| Compound | Space group | Case | Theory | Remark | Result | measured |
|---|---|---|---|---|---|---|
| rhombohedral In$_{5}$Ga$_{3}$Sb$_{8}$ | No. 160 | - | PET-OMAD-S (machine-learned potential) | - | shear modulus (Hill average) 22.30 GPa; Young's modulus (Hill average) 57.22 GPa; elastic constant C11 77.60 GPa; elastic constant C12 28.30 GPa; elastic constant C13 25.38 GPa; elastic constant C33 82.37 GPa | - |
| orthorhombic SrCaN$_{12}$ | No. 22 | - | SG4 | - | formation energy -0.20 eV/atom | - |
| Sr2AuO2Cl | R-3m | - | TASK | - | mean electron effective mass 0.70 m_e | - |
| monoclinic Mg$_{3}$ZnO$_{4}$ | No. 12 | -1.5% biaxial strain in the (100) plane | rigid-ion Morse (force field) | - | volume 9.2 Å³/atom | - |
| trigonal Ta$_{4}$V$_{2}$C$_{3}$ | No. 156 | on the lattice of Ta4Nb2C3 | rev-vdW-DF2 | - | theoretical band gap 0.00 eV | - |
| trigonal Co$_{2}$InGe$_{2}$ | No. 164 | - | r²SCAN | - | density of states within about 0.2 eV of the Fermi level 0.341 states/eV per atom | - |
| orthorhombic W$_{3}$HfSe$_{4}$Te$_{4}$ | No. 25 | - | r²SCAN+rVV10 | - | density 8.882 g/cm³; mean distance to the nearest neighbour 2.619 Å; lattice constant a 3.494 Å; lattice constant b 13.64 Å; lattice constant c 6.105 Å; mean distance from the Hf site to its 6 nearest neighbours 2.707 Å | - |
| orthorhombic Ga$_{2}$SeTe$_{2}$ | No. 44 | at 8 GPa | HISS | - | theoretical smallest direct gap 1.737 eV | Ga2SeTe2 (defect zincblende with ordered vacancy planes, F-43m) at ambient pressure: band gap 1.22 eV (optical transmission and reflectance) |
| Ag3PS4 | P-43m | - | r²SCAN | without LO-TO splitting | highest zone-center phonon frequency 479 cm-1 | - |
| trigonal Hg$_{4}$Zn$_{2}$S$_{3}$Se$_{3}$ | No. 156 | - | PET-OMAD-S (machine-learned potential) | - | formation energy -0.34 eV/atom | - |
| AgSbF4 | P4/mmm | - | SevenNet-l3i5 (machine-learned potential) | - | formation energy -1.88 eV/atom | - |
| tetragonal Pb$_{2}$TiNbO$_{6}$ | No. 123 | - | r²SCAN | - | volume 12.8 Å³/atom | - |
| Zn2SSe | P3m1 | - | r²SCAN | - | mean lattice thermal conductivity at 300 K 16.89 W/(m K); lattice thermal conductivity across the c axis at 300 K 17.53 W/(m K); lattice thermal conductivity along the c axis at 300 K 15.62 W/(m K); mean lattice thermal conductivity at 300 K with a single isotope of each element 17.78 W/(m K) | - |
| Ti₂MnVPt₄ | Cmmm | - | r²SCAN | - | formation energy -0.84 eV/atom | - |
| tetragonal Al$_{2}$SiTe | No. 122 | +1.5% shear strain between [001] and [100] | PET-OMat-S (machine-learned potential) | - | energy relative to the unstrained cell 0.610 meV/atom; shear stress 0.508 GPa | - |
| RbK₂LaCl₆ (rubidium potassium lanthanum chloride) | R3 | uniaxial strain ε = +1.5% along [0001] | r²SCAN | without LO-TO splitting | highest zone-center phonon frequency 242 cm-1 | - |